orthorhombic CoNiSi₂ (space group Pmm2) (1:1 superlattice) was studied in DFT (PBEsol), where its D_calc equals 6.513 g/cc, its mean NN distance equals 2.336 Å, its a-axis lattice constant equals 2.850 Å, its unit-cell parameter b equals 3.306 Å, its c equals 4.703 Å and its mean interatomic distance between nickel and its 10 nearest neighbouring atoms equals 2.471 Å.
tetragonal Ta₄MnP (space group P4/mcc) was studied in DFT (PBEsol), where its D_calc equals 14.44 g/cc, its mean NN distance equals 2.554 Å, its a-axis lattice constant equals 6.099 Å, its c equals 5.006 Å and its mean interatomic distance between manganese and its 10 nearest neighbouring atoms equals 2.564 Å.
Within DFT (PBEsol), hexagonal Mn₂Al₄GaGe (space group P-6m2) (1:1 superlattice) is found to have a D_calc of 5.215 g/cc, a mean NN distance of 2.471 Å, an a-axis lattice constant of 4.089 Å, a c of 7.919 Å, a mean interatomic distance between germanium and its 3 nearest neighbouring atoms of 2.361 Å and a mean interatomic distance between gallium and its 3 nearest neighbouring atoms of 2.361 Å.
Within r2SCAN meta-GGA, rhombohedral Sr₃Pb₃Sn₂O₂ (space group R-3m) (2:2 superlattice) is found to have a D_calc of 7.220 g/cc, a mean NN distance of 2.668 Å, an a-axis lattice constant of 7.272 Å, a c of 34.77 Å, a mean interatomic distance between strontium and its 2 nearest neighbouring atoms of 2.487 Å and a mean interatomic distance between lead and its 2 nearest neighbouring atoms of 2.628 Å.
Within DFT (PBEsol), rhombohedral ordered ZnSe₀.₂₅Te₀.₇₅ (space group R3m) is found to have a D_calc of 5.655 g/cc, a mean NN distance of 2.556 Å, an a-axis lattice constant of 4.221 Å, a c of 41.29 Å and a mean interatomic distance between zinc and its 4 nearest neighbouring atoms of 2.585 Å.
orthorhombic HfZrZnN (space group Amm2) (1:1 superlattice) was studied in r2SCAN meta-GGA, where its D_calc equals 9.483 g/cc, its mean NN distance equals 2.313 Å, its a-axis lattice constant equals 4.408 Å, its unit-cell parameter b equals 3.255 Å, its c equals 17.04 Å and its mean interatomic distance between zirconium and its 2 nearest neighbouring atoms equals 2.235 Å.
orthorhombic Ta₂Zn₃Pt₃ (space group Pmm2) (1:1 superlattice) was studied in r2SCAN meta-GGA, where its D_calc equals 15.43 g/cc, its mean NN distance equals 2.687 Å, its a-axis lattice constant equals 2.858 Å, its unit-cell parameter b equals 9.062 Å, its c equals 4.750 Å and its mean interatomic distance between zinc and its 12 nearest neighbouring atoms equals 2.796 Å.
rhombohedral Nb₃TaTiMo₂ (space group R-3m) (2:2 superlattice) was studied in r2SCAN meta-GGA, where its D_calc equals 9.726 g/cc, its mean NN distance equals 2.703 Å, its a-axis lattice constant equals 4.604 Å, its c equals 39.03 Å, its mean interatomic distance between tantalum and its 14 nearest neighbouring atoms equals 3.003 Å and its mean interatomic distance between titanium and its 14 nearest neighbouring atoms equals 2.991 Å.
delafossite AgAlO2 (space group R-3m) was studied in r2SCAN meta-GGA, where its D_calc equals 6.299 g/cc, its mean NN distance equals 1.965 Å, its a-axis lattice constant equals 2.879 Å, its c equals 18.38 Å and its mean interatomic distance between silver and its 2 nearest neighbouring atoms equals 2.110 Å. Experimentally, AgAlO2 (R-3m) has a = 2.887, c = 18.316 Å (3-layer polytype, powder XRD).
BaAuP (space group I-4m2) was studied in r2SCAN meta-GGA, where its D_calc equals 7.834 g/cc, its mean NN distance equals 2.770 Å, its a-axis lattice constant equals 4.514 Å, its c equals 15.20 Å and its mean interatomic distance between barium and its 12 nearest neighbouring atoms equals 3.421 Å.
CePt4 (space group I4/mmm) was studied in r2SCAN meta-GGA, where its D_calc equals 16.58 g/cc, its mean NN distance equals 2.664 Å, its a-axis lattice constant equals 6.455 Å, its c equals 4.426 Å and its mean interatomic distance between cerium and its 8 nearest neighbouring atoms equals 2.936 Å.
monoclinic ordered Zr₀.₅Ti₀.₅O₂ (space group P2₁/m) (4:4 superlattice) was studied in HSE06 hybrid DFT, where its D_calc equals 4.360 g/cc, its mean NN distance equals 1.975 Å, its a-axis lattice constant equals 5.019 Å, its unit-cell parameter b equals 3.129 Å, its c equals 19.70 Å and its conventional unit-cell parameter β equals 90.24 deg. As measured, Zr0.5Ti0.5O2 (orthorhombic, Pbcn) has a density of 5.06 g/cm³.
Within HSE06 hybrid DFT, orthorhombic ordered Rb₀.₅K₀.₅CuC₂ (space group Pmmm) (2:2 superlattice) is found to have a D_calc of 2.504 g/cc, a mean NN distance of 1.896 Å, an a-axis lattice constant of 4.934 Å, a unit-cell parameter b of 4.935 Å, a c of 16.33 Å and a mean interatomic distance between potassium and its 8 nearest neighbouring atoms of 3.197 Å.
Within r2SCAN meta-GGA, orthorhombic Zr₂CN (space group Pmmn) (2:2 superlattice) is found to have a D_calc of 6.873 g/cc, a mean NN distance of 2.306 Å, an a-axis lattice constant of 3.292 Å, a unit-cell parameter b of 4.641 Å, a c of 6.593 Å and a mean interatomic distance between nitrogen and its 6 nearest neighbouring atoms of 2.338 Å.
Within r2SCAN+rVV10, SnSe (space group P21/m) is found to have a D_calc of 6.117 g/cc, a mean NN distance of 2.751 Å, an a-axis lattice constant of 4.394 Å, a unit-cell parameter b of 4.177 Å, a c of 6.173 Å and a conventional unit-cell parameter β of 108.7 deg. Experimentally, SnSe (Pnma) has a density of 6.13 g/cm³.
orthorhombic Co₂ZrSiGe (space group Cmmm) (1:1 superlattice) was studied in r2SCAN meta-GGA, where its D_calc equals 7.443 g/cc, its mean NN distance equals 2.379 Å, its a-axis lattice constant equals 5.311 Å, its unit-cell parameter b equals 9.775 Å, its c equals 5.326 Å and its mean interatomic distance between silicon and its 5 nearest neighbouring atoms equals 2.262 Å.